Ba2GeSe4 (P21/m) | GGA-PBE | mass density: 4.93 g/cm^3 | signed distance to the hull of all other phases (positive above): 37 meV per atom | crystal binding energy relative to isolated atoms: 3.91 eV per atom
LiCuO2 (C2/m) | r²SCAN | cell volume per atom: 9.3 Å^3/atom
KBi2O4 (R32) | HSE | calculated minimum direct band gap: 2.14 eV
Mg2MnH7 (Cmme) | r²SCAN | formation energy from the elements: -0.21 eV per atom
Gd3AuO6 (P-1) | r²SCAN | cell volume per atom: 14.1 Å^3/atom; vs expt.: volume = 14.15 Å³/atom (diffraction)
LiAgCrO4 (Imma) | r²SCAN | formation energy from the elements: -1.61 eV per atom
Sr3Co2N3 (I4/mmm) | r²SCAN | formation energy from the elements: -0.66 eV per atom
Ca2Al2SiO7 (P2_1) | r²SCAN | cell volume per atom: 12.4 Å^3/atom; vs expt.: Ca2Al2SiO7 (P-421m): volume = 12.57 Å³/atom (diffraction)
Na2Ni2F9 (R3) | r2SCAN+U | calculated energy band gap: 1.69 eV
Ce3Ta2N6 (I4/mmm) | r²SCAN | shear modulus: 87 GPa | Young's modulus: 224 GPa
LiLuMgSe3 (R3m) | r2SCAN+rVV10 | formation energy from the elements: -1.71 eV per atom
Li2Ge2O5 (Ccc2) | DD-r2SCANH with spin-orbit coupling | calculated energy band gap: 7.52 eV
Rb4Fe4O7Cl2 (P-3) | GGA-PBE | cell volume per atom: 22.3 Å^3/atom
YCuS2 (Pnma) | GGA-PBE | cell volume per atom: 20.9 Å^3/atom; vs expt.: volume = 21.06 Å³/atom (diffraction)
BaAg2SnS4 (I222) | r2SCAN+rVV10 | mass density: 5.04 g/cm^3 | signed distance to the hull of all other phases (positive above): -30 meV per atom | crystal binding energy relative to isolated atoms: 3.97 eV per atom; vs expt.: density = 4.99 g/cm³ (orthorhombic, single crystal, X-ray density)
CaBiO2Br (P21/m) | r2SCAN with spin-orbit coupling | valence-band-edge spin splitting calculated with r²SCAN: 0.000 meV | valence-band-edge Rashba constant calculated with r²SCAN: 0.00 eV Å | r²SCAN spin-splitting energy ΔE at the CBM: 0.000 meV | Rashba parameter at the conduction band minimum (r2SCAN): 0.00 eV Å | valence-band-edge valley splitting calculated with r²SCAN: 0.000 meV